DFT results

- α-dilithium oxide, under an applied pressure of 8 GPa: PET-MAD-S 1.6 (machine-learned potential) V/N 7 Å3/atom [measured: Li2O (Fm-3m) at ambient pressure: volume = 8.18 Å³/atom (diffraction)]
- Sr₂RuNbO₆ (No. 123), uniaxial strain ε = -2% along [001]: PBEsol V/N 12 Å3/atom
- Sc2InBN4 (Cmmm): PBE V/N 11 Å3/atom
- Mg₁₇NiZn₁₁ (No. 8): PBE V/N 18 Å3/atom
- ordered InP₀.₅As₀.₅ (No. 160): PBE V/N 28 Å3/atom
- Mn₂Ni₄ZnGe (No. 12), uniaxial strain ε = -2.4% along [001]: MACE-MPA-0 (machine-learned potential) V/N 12 Å3/atom
- Sc₅PtSb₃ (No. 193): PBE V/N 22 Å3/atom
- HfNbRe2 (C2/m): PBEsol V/N 16 Å3/atom
- HfV₂H₄ (No. 88): PBE V/N 8 Å3/atom
- Li₂BaTa₂O₇ (No. 139), uniaxial strain ε = +1.5% along [110]: PET-OMat-S (machine-learned potential) V/N 13 Å3/atom
- CoPtPdNi (No. 6), (001)-plane biaxial strain: -0.5%: EAM (force field) V/N 13 Å3/atom
- RuCrCN (No. 186): PBEsol V/N 9 Å3/atom